Computed values

LaPt2B2C (space group I4/mmm), (100) surface, 7.7 Å film
functional: PBEsol
WF: 4.14 eV

W4Mn (space group I4/m), (100) surface, 10.3 Å film
functional: HISS
theoretical bandgap energy: 0.00 eV

Mn3Ir3Co3Pb2Si (space group Imm2)
functional: MACE-MPA-0 (machine-learned potential)
remark: doubtful: it relaxed to a cell whose proportions differ from the given one's by over 8%
shear sound speed (polycrystalline): 2.029 km s⁻¹
Debye temperature derived from elastic moduli: 277.6 K

Nb2RhAu2 (space group Immm), (110) surface, 9.3 Å film
functional: MS-PBEl
average DOS within approximately ±0.2 eV of the Fermi level: 0.833 states/eV per atom

CsMo3S3 (space group P63/m), (10-10) surface, 8.0 Å film
functional: r2SCAN
WF: 2.73 eV

GaBN2 (space group Amm2)
functional: RPA@r2SCAN
formation enthalpy: -0.58 eV per atom

WCl4 (space group C2/m)
functional: r2SCAN+D3(BJ)
lattice parameter a: 11.76 Å
cell parameter along the b axis: 6.440 Å
c: 8.099 Å
ρ: 4.687 g/cm3
⟨dNN⟩: 2.348 Å
∠(a, c) of the conventional cell: 131.2 deg
observed: a = 11.782, b = 6.475, c = 8.062 Å (single crystal, single-crystal X-ray diffraction, on the paper's own axes), density 4.624 g/cm³

Hf2CrSi2 (space group P4/mbm), (100) surface, 6.4 Å film
functional: r2SCAN
magnetic moment: 0.64 μB/atom

Au4Ga3Sn3 (space group P3m1), neutral v_Au (site 1 of 4), 40-atom cell
functional: HSE06
average DOS within approximately ±0.4 eV of the Fermi level: 0.312 states/eV per atom

ordered Cd0.625Zn0.375S0.875Se0.125 (space group P3m1), P_S (site 5 of 7), 1 in 21
functional: r2SCAN
lattice parameter a: 4.024 Å
c: 26.82 Å
average distance from the impurity site to the 4 nearest atoms: 2.397 Å
relative change in mean atomic volume: -0.130 %

Co4Ni6CuRu (space group I4/mmm)
functional: r2SCAN
average DOS within approximately ±0.4 eV of the Fermi level: 0.824 states/eV per atom
spin polarisation of the electronic states near the Fermi level: -64.00 %
maximum local spin moment: 1.935 μ_B

Hf2Mn3Ga(10-10) slab (space group P63/mmc), 4.2 Å film
functional: r2SCAN
surface energy σ: 1.85 J/m²

Au5AgZn4(110) slab (space group P4/mmm), 6.4 Å film
functional: HSE06
average DOS within approximately ±0.2 eV of the Fermi level: 0.250 states/eV per atom

Ca2Pt7GaP3 (space group F222), S_P (4-fold site), 1 in 12
functional: PBEsol
remark: doubtful: it relaxed to a cell whose proportions differ from the given one's by over 8%
average DOS within approximately ±0.4 eV of the Fermi level: 0.324 states/eV per atom

CoPdNi (space group P3m1), Au_Ni (site 3 of 4), 25% Au
functional: mTASK
average DOS within approximately ±0.4 eV of the Fermi level: 0.846 states/eV per atom
spin polarisation of the electronic states near the Fermi level: -64.09 %
net spin magnetic moment per cell: 11.71 μ_B
maximum local spin moment: 2.168 μ_B

Y2CoIr2Rh (space group C2/m)
functional: HSE06
formation enthalpy: -0.60 eV per atom